formula	space group	case	functional	remark	result	observed
TiO2-II	Pbcn	-	PBEsol	-	calculated energy gap 2.62 eV	TiO2 (Pbcn): band gap 3.18 eV (powder, nanostructure, valence-loss EELS and UV-VIS diffuse reflectance)
monoclinic BrI<sub>2</sub>PZn<sub>3</sub>	Pm	-	rMGGAC	-	electron effective mass 0.31 m₀	-
monoclinic BaCl<sub>3</sub>S<sub>3</sub>Sr<sub>2</sub>Tl<sub>3</sub>	Cm	under biaxial strain of +1% in the (001) plane	M06-2X	-	calculated lowest direct band-gap energy E<sub>dir</sub> 5.314 eV	-
tetragonal AcBLi<sub>2</sub>S<sub>4</sub>	I-42m	-	r2SCAN	-	cell length a 6.360 Å; unit-cell parameter c 7.508 Å; calculated density 4.155 g cm⁻³; avg. NN distance r<sub>NN</sub> 2.220 Å; mean nearest-neighbour distance of S 1.948 Å	-
cubic AlO<sub>4</sub>Ta	F-43m	-	PBEsol	-	Hill shear modulus 21.31 GPa; Young's modulus E in the Hill approximation 59.66 GPa; elastic stiffness coefficient c<sub>11</sub> 117.8 GPa; elastic stiffness coefficient c<sub>12</sub> 90.33 GPa; elastic stiffness coefficient c<sub>44</sub> 28.63 GPa	-
GaAl3P3Sb	Pmm2	-	GFN1-xTB (tight binding)	-	Debye temperature Θ<sub>D</sub> from the average sound velocity 323.9 K	-
tetragonal Al<sub>5</sub>PtTaTi	P4/mmm	-	SevenNet-l3i5 (machine-learned potential)	-	formation energy -0.39 eV/atom	-
tetragonal N<sub>4</sub>SiSnZn<sub>2</sub>	I-4	under biaxial strain of +2% in the (001) plane	r2SCAN	-	ε<sub>s</sub> 11.0	-
LiZrRhGe	F-43m	-	r2SCAN	doubtful	electron effective mass 4.96 m₀	-
trigonal GeO<sub>6</sub>SeSr	P312	-	LDA	-	average high-frequency dielectric constant 3.526; long-wavelength index of refraction (isotropic average) 1.878; birefringence (n<sub>e</sub> − n<sub>o</sub>) -0.165	-
tetragonal C<sub>2</sub>TaV	P4mm	-	PBEsol	without LO-TO splitting	highest optical phonon frequency at Γ 758 1/cm	-
KSr2NSe	P4/mmm	-	vdW-DF3-opt1	-	calculated energy gap 0.00 eV	-